{"compound": "ErSi", "space_group": "Cmcm", "method": "rev-vdW-DF2", "a-axis lattice constant [angstrom]": 4.208, "length of lattice vector b [angstrom]": 10.383, "lattice parameter c [angstrom]": 3.788, "expt.": "a = 4.195, b = 10.353, c = 3.779 Å (diffraction, on the paper's own axes)"}
{"compound": "Cr5B3", "space_group": "I4/mcm", "method": "revPBE", "a-axis lattice constant [angstrom]": 5.457, "lattice parameter c [angstrom]": 9.992, "expt.": "a = 5.37, c = 10.188 Å (diffraction)"}
{"compound": "Rb3Ti3O(PO4)3(P2O7)", "space_group": "Pca2_1", "system": "geometry optimized with r2SCAN", "method": "r2SCANh", "calculated lowest direct bandgap [eV]": 4.02, "expt.": "band gap 3.54 eV (orthorhombic, UV-Vis diffuse reflectance)"}
{"compound": "CuCrO2", "space_group": "R-3m", "method": "vdW-DF2", "effective isotropic shear modulus μ [GPa]": 54.6, "isotropic Young's modulus [GPa]": 145, "effective isotropic Poisson ratio": 0.326, "second-order elastic constant C11 [GPa]": 197, "second-order elastic constant C12 [GPa]": 64.7, "second-order elastic constant C13 [GPa]": 108, "expt.": "C11 242 GPa (experimental value quoted from Aktas et al.)"}
{"compound": "Pt5Se4", "space_group": "P21/c", "method": "OFR2", "formation enthalpy [eV per atom]": -0.35, "expt.": "formation enthalpy -265.4 kJ/mol (298 K)"}
{"compound": "β-MnS", "space_group": "F-43m", "method": "HSE06", "local spin moment on Mn [Bohr magnetons]": 4.30, "expt.": "ordered moment 5 μB (β, zinc blende, for Mn)"}
{"compound": "LiZnN", "space_group": "F-43m", "system": "on the r2SCAN structure", "method": "evGW0", "calculated lowest direct bandgap [eV]": 2.13, "expt.": "band gap 1.98 eV (photoacoustic spectroscopy)"}
{"compound": "chernovite-(Y) (YAsO4)", "method": "B3LYP", "calculated lowest direct bandgap [eV]": 6.22}